Compound, Symmetry, System, Method, Remark, Result, experiment
Al3BAs4, "R3m, no. 160", -, PBE0, -, calculated min. direct gap 1.831 eV, -
NiCoB2, "Pmn21, no. 31", -, PBEsol, -, Debye temperature from elastic wave velocities 726.0 K, -
Al2NP, R3m, on the lattice of Ga2NP, PET-OMat-S (machine-learned potential), without LO-TO splitting, highest phonon wavenumber at q = 0 (without LO–TO splitting) 670 1/cm, -
Mo3WN2, Pmm2, -, HSE06, -, DOS within ~0.2 eV of EF 0.282 states/eV per atom, -
YGd3O, "Pm-3m, no. 221", P = 0.5 GPa, HSE12s, -, lowest optical phonon frequency at Γ (imaginary shown as negative) 89.98 1/cm, -
cubic TiC, -, "ε_[110] = +0.5%, uniaxial", MEAM (force field), without LO-TO splitting, highest phonon wavenumber at q = 0 (without LO–TO splitting) 698 1/cm, -
ZnRb2O2, "I4/mmm, no. 139", -, PBEsol, -, volume 22 Å^3/atom, ZnRb2O2 (P21/c): volume = 21.15 Å³/atom (diffraction)
Gd3RbK2S6, C2/m, -, SevenNet-l3i5 (machine-learned potential), -, formation energy per atom -1.9 eV atom⁻¹, -
F, "C2/m, no. 12", -, r2SCAN+D3(BJ), -, conventional unit-cell parameter β 117.5 degrees, -
Na3BrF2, "P-3m1, no. 164", -, HSE06, -, lowest optical phonon frequency at Γ (imaginary shown as negative) 80.61 1/cm, -
RhNb, "P2/m, no. 10", P = 9 GPa, r²SCAN, -, lowest optical phonon frequency at Γ (imaginary shown as negative) 84.46 1/cm, -
InSbO3, "R3m, no. 160", -, MACE-MPA-0 (machine-learned potential), -, lowest optical phonon frequency at Γ (imaginary shown as negative) 112.3 1/cm, -
SnCaCl4, "C2/m, no. 12", -, HSE06, -, calculated band gap Eg 3.8 eV, -
chalcopyrite CdGeP2, "I-42d, no. 122", "+1% biaxial strain in (001), no Poisson relaxation", HSE06, -, calculated band gap Eg 1.5 eV, unstrained CdGeP2 (I-42d): band gap = 1.8 eV (0 K)
Bi2OS2, "P4/nmm, no. 129", "+3% biaxial strain in (110), no Poisson relaxation", r2SCAN+D3(BJ), -, strain energy 18.89 meV/atom; avg. in-plane stress (+ = tension) 4.222 GPa, -
Ni2Ge, P63/mmc, -, PBEsol+DMFT, -, max. long-lived d moment (PM state) 0.082 μ_B; max. instantaneous d moment 0.994 μ_B; m*/m_band 1.363, -
Zr6Cr3IrPt2, Cmmm, -, MS1, -, calculated band gap Eg 0.0 eV, -
Ag3Mg2Ca, "P4/mmm, no. 123", -, PBEsol, -, volume 20 Å^3/atom, -
Li3PO4, "I-42m, no. 121", -, PBEsol, without LO-TO splitting, highest phonon wavenumber at q = 0 (without LO–TO splitting) 988 1/cm, "Li3PO4 (Pnma): highest zone-centre phonon = 1153 cm⁻¹ (powder, infrared absorption)"
Rb4Li2BiSb, Amm2, +3% uniaxial strain along [001], rev-vdW-DF2, -, strain energy 1.845 meV/atom; uniaxial normal stress (compression negative) 0.476 GPa, -
AuNa3I2, "I4/mmm, no. 139", -, r²SCAN, -, mass density 4.567 g/cc; avg. NN distance rNN 3.089 Å; a-axis length 4.466 Å; lattice parameter c 18.95 Å; average Na-site bond length (6 nearest neighbors) 3.159 Å, -
Sr2Cu3Ge, R-3m, -, MACE-MPA-0 (machine-learned potential), without LO-TO splitting, highest phonon wavenumber at q = 0 (without LO–TO splitting) 138 1/cm, -
Al2MgBa2As4, "C2/m, no. 12", -, HSE06, -, calculated band gap Eg 0.9 eV, -
Pt3NbS6Se2, "P3m1, no. 156", -, GFN1-xTB (tight binding), -, DOS within ~0.4 eV of EF 0.828 states/eV per atom, -